DFT results

HfZrCN in P4/mmm, tetragonal / GGA-PBEsol / elastic Debye temperature θ_D: 625.1 K
ordered Ga₀.₅Al₀.₅As in P3m1, trigonal / GGA-PBE / elastic Debye temperature θ_D: 347.2 K
BAl3P2As2 in Pmm2 / SevenNet-l3i5 (machine-learned potential) / elastic Debye temperature θ_D: 445.0 K
Ga₂AlN₃ in I-4m2, tetragonal / GGA-PBE / elastic Debye temperature θ_D: 677.8 K
ordered Ti₀.₅Zr₀.₅C in P4/mmm, tetragonal / GGA-PBEsol / elastic Debye temperature θ_D: 792.0 K
TaP in Fm-3m, cubic / PET-OMat-S (machine-learned potential) / elastic Debye temperature θ_D: 341.4 K
HgSc2S4 in P-42m / GGA-PBE / elastic Debye temperature θ_D: 186.4 K
YSc₂Ga₂N₅ in R-3m, rhombohedral / GGA-PBEsol / elastic Debye temperature θ_D: 587.0 K
L12 FeNi3 in Pm-3m / GGA-PBEsol / elastic Debye temperature θ_D: 521.8 K [observed: FeNi3 (phase not stated): Debye temperature 400 K (calorimetric, approximate value, specific heat)]
ZrWMnOs in I-4m2 / PET-OMat-S (machine-learned potential) / elastic Debye temperature θ_D: 292.2 K
CdZnSSe in Pmm2, orthorhombic / GGA-PBEsol / elastic Debye temperature θ_D: 244.1 K
perovskite BaZrS3 in Pnma / r²SCAN / elastic Debye temperature θ_D: 300.8 K
MnS in Cmc2₁, orthorhombic / r²SCAN / elastic Debye temperature θ_D: 275.1 K [observed: MnS (NaCl type, Fm-3m): Debye temperature 419 K (from elastic constants)]
ordered In₀.₇₅Ga₀.₂₅As in Pmm2, orthorhombic / GGA-PBEsol / elastic Debye temperature θ_D: 252.7 K
AgCu3O2 in R-3m / AM05 / elastic Debye temperature θ_D: 158.5 K
NiCuAl2 in P4/mmm / GGA-PBEsol / elastic Debye temperature θ_D: 492.0 K
TiNb2TaC4 in P2/m / GGA-PBEsol / elastic Debye temperature θ_D: 736.9 K
ordered CdSe₀.₅Te₀.₅ in P-4m2, tetragonal / PET-MAD-S 1.6+D3(BJ) (machine-learned potential) / elastic Debye temperature θ_D: 163.4 K
ordered Ta₀.₅Nb₀.₅N in Imm2, orthorhombic / GGA-PBEsol / elastic Debye temperature θ_D: 701.7 K
AlB2-type MgB₂ / GGA-PBEsol / elastic Debye temperature θ_D: 1075 K [observed: Debye temperature 750 K (calorimetric, from zero-field background analysis, specific heat)]
SiGe in Imm2 / SevenNet-l3i5 (machine-learned potential) / elastic Debye temperature θ_D: 377.6 K
CuO in Fm-3m / GGA-PBE / elastic Debye temperature θ_D: 357.6 K [observed: CuO (C2/c): Debye temperature 390 K (calorimetric, low-temperature heat capacity)]
In₃BP₂As₂ in Pmm2, orthorhombic / GGA-PBEsol / elastic Debye temperature θ_D: 269.4 K
YNi3 in Pm-3m / GGA-PBEsol / elastic Debye temperature θ_D: 377.8 K